Simulation summary

## PbNiY [P6₃/mmc, no. 194]
GGA-PBEsol results
ΔEf: -0.44 eV per atom

## MoNbSe₄ [P3̄m1, no. 164]
r2SCAN+rVV10 results
ΔEf: -0.86 eV per atom

## Sn₄InNi₂Au [P3̄m1, no. 164]
SOGGA results
remark: doubtful: it includes the strain energy of another functional's geometry
ΔEf: -0.24 eV per atom

## NiLuSi [I4₁md, no. 109]
HSE results
ΔEf: -0.82 eV per atom

## ordered CdSe₀.₅Te₀.₅ [Pmmn, no. 59]
r²SCAN results
ΔEf: -0.50 eV per atom

## TiSc₂Ge [Cmcm, no. 63]
AM05 results
remark: doubtful: it includes the strain energy of another functional's geometry
ΔEf: -0.39 eV per atom

## BiNi₆Sc [P4/mmm, no. 123]
GGA-PBEsol results
ΔEf: -0.16 eV per atom

## SbSe₂ [P3̄m1, no. 164]
PET-OMAD-S (machine-learned potential) results
remark: doubtful: it includes the strain energy of another functional's geometry
ΔEf: -0.16 eV per atom

## Zn₄Mg₂Se₄TeS [Cm, no. 8]
PET-OMat-S (machine-learned potential) results
ΔEf: -0.84 eV per atom

## Cu₃SbS₄ [P4̄3m, no. 215]
revTPSS results
ΔEf: 0.09 eV per atom
lab value: Cu3SbS4 (I-42m): formation enthalpy = -248 kJ/mol (powder, 298 K, EMF)

## W₂ZrHfSi₄ [Pmmm, no. 47]
HSE results
remark: doubtful: it includes the strain energy of another functional's geometry
ΔEf: -0.11 eV per atom

## CrFe3 [R-3m]
WC results
ΔEf: 0.06 eV per atom

## TaYGe [P4/nmm, no. 129]
HSE results
ΔEf: -0.71 eV per atom

## Ta₂S₅ [Cmmm, no. 65]
LDA results
remark: doubtful: it includes the strain energy of another functional's geometry
ΔEf: -0.75 eV per atom

## AuGaS2 [I-42d]
vdW-DF3-opt2 results
ΔEf: -0.42 eV per atom

## Zr6CuBi2 [P-62m]
vdW-DF-cx results
ΔEf: -0.31 eV per atom

## Sn₂AuPt₉ [P4/mmm, no. 123]
GGA-PBEsol results
ΔEf: -0.23 eV per atom

## CuRu₂Zr₃ [P4/mmm, no. 123]
TM results
remark: doubtful: it includes the strain energy of another functional's geometry
ΔEf: -0.46 eV per atom

## Ta₂ZnO₆ [P4₂/mnm, no. 136]
WC results
remark: doubtful: it includes the strain energy of another functional's geometry
ΔEf: -2.57 eV per atom

## PtSeBr [C2/m, no. 12]
r2SCAN+rVV10 results
ΔEf: -0.43 eV per atom

## Ca2HfBiO6 [P21/c]
SevenNet-l3i5 (machine-learned potential) results
ΔEf: -2.59 eV per atom

## Cu₂GeTe₃ [Imm2, no. 44]
GAM results
remark: doubtful: it includes the strain energy of another functional's geometry
ΔEf: 0.02 eV per atom
lab value: Cu2GeTe3 (phase not stated): formation enthalpy = -92 kJ/mol (298 K, EMF)

## CaMgCu2Sb2 [P-3m1]
LDA results
ΔEf: -0.47 eV per atom

## TeSe2 [Pa-3]
rev-vdW-DF2 results
ΔEf: 0.16 eV per atom